Computed values

| formula | space group | system | functional | V/N [Å3/atom] | expt. |
|---|---|---|---|---|---|
| GaAlAsSb | Pmc21 | - | HSE06 hybrid DFT | 26 | - |
| ZrSi2 | Cmcm | at 6 GPa | r2SCAN meta-GGA | 16 | ZrSi2 (Cmcm) at ambient pressure: volume = 16.79 Å³/atom (diffraction) |
| Zr6Si2P | P-62m | - | r²SCAN+D3(BJ) | 19 | - |
| PbZnO2 | Pnma | P = 8 GPa | PET-OMat-S+D3(BJ) (machine-learned potential) | 13 | - |
| Fe3PtNi2 | Cmmm | - | DFT (PBEsol) | 12 | - |
| LiMnO2 | P2/c | - | HSE06 hybrid DFT | 9 | LiMnO2 (Pmmn): volume = 9.23 Å³/atom (diffraction) |
| MoPt2-type VPt2 | Immm | -1% biaxial strain in the (001) plane | DFT (PBEsol) | 14 | unstrained VPt2 (Immm): volume = 14.39 Å³/atom (diffraction) |
| Ti2TaMo2 | R-3m | - | MACE-MPA-0 (machine-learned potential) | 16 | - |
| rhombohedral Sb2Te3 | R-3m | -0.8% uniaxial strain along [1-100] | MACE-MPA-0+D3(BJ) (machine-learned potential) | 31 | unstrained Sb2Te3 (R-3m): volume = 31.97 Å³/atom (302 K, diffraction) |
| MgZnS2 | I-42d | P = 4 GPa | r2SCAN meta-GGA | 20 | - |
| MgY2ScAs | P4/mmm | - | HISS | 30 | - |
| Mg2Cd2HgTe5 | R3m | - | HSE06 hybrid DFT | 35 | - |
| FrAu2CuSe2 | C2/m | - | r2SCAN meta-GGA | 32 | - |
| CuAgSe4O10 | P-1 | - | MACE-MPA-0+D3(BJ) (machine-learned potential) | 15 | - |
| ScZr4Zn | Cmmm | - | r2SCAN meta-GGA | 22 | - |
| Ta10NiPt | C2/m | - | EAM (force field) | 17 | - |
| Hf2InN | P63/mmc | - | PET-OMat-S (machine-learned potential) | 17 | - |
| BaPdO3 | P63mc | - | WC | 15 | - |
| Cs2PtF4Cl2 | I4/mmm | - | DFT (PBEsol) | 23 | - |
| Ga4PSb3 | Cm | -0.8% biaxial strain parallel to (001) | HSE06 hybrid DFT | 26 | - |
| Sn2HfS3Se3 | P3m1 | - | rVV10 | 25 | - |
| MgZnO2 | P4/nmm | 2 + 2 superlattice | r2SCAN meta-GGA | 10 | - |
| RbAsH2 | Imm2 | - | DFT-LDA | 21 | - |
| Sc3AlN4 | Pm-3m | - | rSCAN | 11 | - |